Au(NO2)(NO3)4 (P21/c): theory against experiment

Volume. Calculations give 13.08 Å³/atom with HSE06+D3, 12.16 Å³/atom with r2SCAN+rVV10 and 12.84 Å³/atom with r2SCANh. Experiment gives 13.02 Å³/atom (293 K, diffraction).